Calculated properties

Q: What does GGA-PBEsol give for LaYInGa [P4mm]?
A: The Debye temperature from elastic constants is 231.4 K.

Q: What does PET-OMat-S (machine-learned potential) give for Al2As2Cs2S [C2/m, No. 12] (under 8 GPa pressure)?
A: The mean atomic volume is 24.9 Å³/atom.

Task: estimate the r²SCAN result for Br2CsI [P63/mmc, No. 194] (remark: doubtful).
Answer: directionally averaged hole effective mass (harmonic mean) 2.041 m_e

Task: estimate the LDA result for CuGeIn [F-43m, No. 216].
Answer: ΔEf 0.23 eV atom⁻¹

Q: What does rev-vdW-DF2 give for Au5Cr [C2/m, No. 12] (remark: not the ground state)?
A: The magnetic moment is 0.68 μB per atom.

Task: estimate the r2SCAN+SOC result for PdV8 [I4/mmm, No. 139] (under 4.5 GPa pressure).
Answer: D(E) averaged from about 0.2 eV below to about 0.2 eV above EF 0.979 states/eV per atom

Task: estimate the r²SCAN result for CdK2S4Sn [C2, No. 5] (ε_[010] = +1.6%, uniaxial).
Answer: E_strain 0.188 meV/atom and applied uniaxial stress (σ > 0 for tension) 0.132 GPa

Q: What does GGA-PBEsol give for YPtSb [F-43m]?
A: The isotropic aggregate VP is 4.331 km/s, the transverse elastic wave velocity in the polycrystal is 2.345 km/s and the Debye temperature from elastic constants is 273.2 K.
As measured, it has a longitudinal speed of sound of 4.409 km/s (polycrystal, 92.4% dense, ultrasonic pulse echo), a transverse speed of sound of 2.512 km/s (polycrystal, 92.4% dense, ultrasonic pulse echo) and a Debye temperature of 283 K (polycrystal, 92.4% dense, from elastic constants, from ultrasonic pulse-echo speeds of sound).

Task: estimate the PBEsol+DMFT result for ordered Zr0.5Ti0.5As [P-3m1, No. 164].
Answer: largest long-lived d-shell local moment in the paramagnetic state 0.171 μ_B, maximum equal-time d-shell moment 1.600 μ_B and quasiparticle mass enhancement 1.159

Task: estimate the HSE result for CaZnGa2Al [I-4m2] (+1.5% biaxial strain in the (001) plane).
Answer: theoretical E_gap 0.00 eV

Q: What does r²SCAN give for Mn2TaTi4V3 [Amm2, No. 38]?
A: The D(E) averaged from about 0.2 eV below to about 0.2 eV above EF is 1.254 states/eV per atom.

Task: estimate the GGA-PBEsol result for IrPd2Zn [I4/mmm, No. 139].
Answer: c13 189.2 GPa, c33 303.3 GPa, c44 110.9 GPa, Drude ħω_p (rms average over x, y and z) 3.993 eV, ab-plane unscreened plasma frequency 4.450 eV and intraband plasma frequency ωp (E ∥ c) 2.869 eV

Q: What does r²SCAN give for O3Y2 [Pbcn, No. 60]?
A: The mean atomic volume is 14.1 Å³/atom.
Experiment gives O3Y2 (Ia-3) a volume of 14.91 Å³/atom (diffraction).

Q: What does r²SCAN give for AlAs2Bi3Ga4 [Imm2, No. 44]?
A: The crystal density is 6.415 g cm⁻³, the average nearest-neighbor distance ⟨dNN⟩ is 2.554 Å, the unit cell dimension a is 4.297 Å, the lattice constant b is 21.44 Å, the cell length c is 6.083 Å and the average distance from the Bi site to its 4 nearest neighbors is 2.723 Å.

Task: estimate the SevenNet-l3i5 (machine-learned potential) result for AlCu2S2Se2Tl [P1, No. 1].
Answer: ΔEf -0.48 eV atom⁻¹

Q: What does SCAN give for ReMo2S4SeTe [Cm] (remark: doubtful: it includes the strain energy of another functional's geometry)?
A: The mixing energy relative to Mo3S4SeTe and Re3S4SeTe in the Cm structure is 27.78 meV/atom.

Q: What does r²SCAN give for Co3NiTa2 [R-3m, No. 166] (remark: doubtful: the cell and its end members may not have kept one structure)?
A: The mixing energy relative to TaCo2 and TaNi2 in the Fd-3m structure is 37.86 meV/atom.

Q: What does r²SCAN give for zinc-blende Si0.5Ge0.5 (ε_biax = -1.2% in the (110) plane)?
A: The lowest zone-centre optic mode frequency (negative when imaginary) is 419.6 cm^-1, the lattice thermal conductivity at 300 K, averaged over x, y and z is 135.0 W/mK and the Tr(κL)/3 at 300 K with zero isotopic mass variance is 200.0 W/mK.

Task: estimate the EV93 result for Cd2InN4P [Pmn21, No. 31] (remark: doubtful).
Answer: mean high-frequency relative permittivity 6.148 and directionally averaged long-wavelength refractive index 2.479

Q: What does r2SCAN+D3(BJ) give for SrVZnF6 [P312]?
A: The magnetic moment is 0.33 μB per atom.

Task: estimate the optB88-vdW result for ZrMo2Se8 [P-3m1] (remark: doubtful: the gap is so narrow that the bands may be inverted).
Answer: me* 0.76 m_e

Task: estimate the r²SCAN result for AgCu2Mo [Pmm2, No. 25].
Answer: crystal density 9.726 g cm⁻³, average nearest-neighbor distance ⟨dNN⟩ 2.578 Å, unit cell dimension a 2.578 Å, lattice constant b 4.510 Å, cell length c 4.860 Å and average distance from the Mo site to its 12 nearest neighbors 2.728 Å

Task: estimate the PET-OMat-S (machine-learned potential) result for MnAgZnIn [P4mm] (-1.5% uniaxial strain along [110]) (remark: doubtful: it relaxed to a cell whose proportions differ from the given one's by over 8%).
Answer: mean atomic volume 16.9 Å³/atom

Task: estimate the r2SCAN+rVV10 result for AgAlZr2 [P4/mmm, No. 123].
Answer: D(E) averaged from about 0.2 eV below to about 0.2 eV above EF 0.818 states/eV per atom and average vF 3.752 10⁵ m/s

Q: What does r2SCAN0 give for Cu2GaInTe4 [I-4, No. 82]?
A: The theoretical min. direct gap is 2.349 eV.
In experiments on Cu2GaInTe4 (alloy, I-42d), the band gap is 1.27 eV (film, optical absorption).

Task: estimate the AM05 result for SrPb2F6 [Immm] (remark: doubtful).
Answer: directionally averaged hole effective mass (harmonic mean) 3.242 m_e

Task: estimate the GGA-PBEsol result for AlB2LaO6 [R-3, No. 148].
Answer: ΔEf -2.96 eV atom⁻¹

Q: What does r²SCAN give for Ba2N2Te [C2/m, No. 12]?
A: The unit cell dimension a is 7.975 Å, the lattice constant b is 4.586 Å, the cell length c is 8.313 Å, the crystal density is 5.106 g cm⁻³, the average nearest-neighbor distance ⟨dNN⟩ is 2.267 Å and the β (conventional cell) is 113.0 degrees.

Task: estimate the HSE result for SeZr2 [P-3m1, No. 164].
Answer: theoretical E_gap 0.00 eV

Q: What does PET-MAD-S 1.6 (machine-learned potential) give for KInC2O6 [R-3] (-0.8% biaxial strain in the (0001) plane)?
A: The mean atomic volume is 13.1 Å³/atom.

Q: What does r²SCAN give for D022 NbPd3 [I4/mmm, No. 139] (ε_biax = -1.5% in the (110) plane) (remark: without LO-TO splitting)?
A: The highest Γ-point phonon frequency is 227 cm^-1.

Task: estimate the HSE result for CuInO3SeSr2 [P4/nmm, No. 129].
Answer: crystal density 5.905 g cm⁻³, average nearest-neighbor distance ⟨dNN⟩ 2.289 Å, unit cell dimension a 4.124 Å, cell length c 15.89 Å and average distance from the Se site to its 4 nearest neighbors 2.531 Å
Experiment gives CuInO3SeSr2 (P4/nmm) a = 4.126 Å (powder XRD).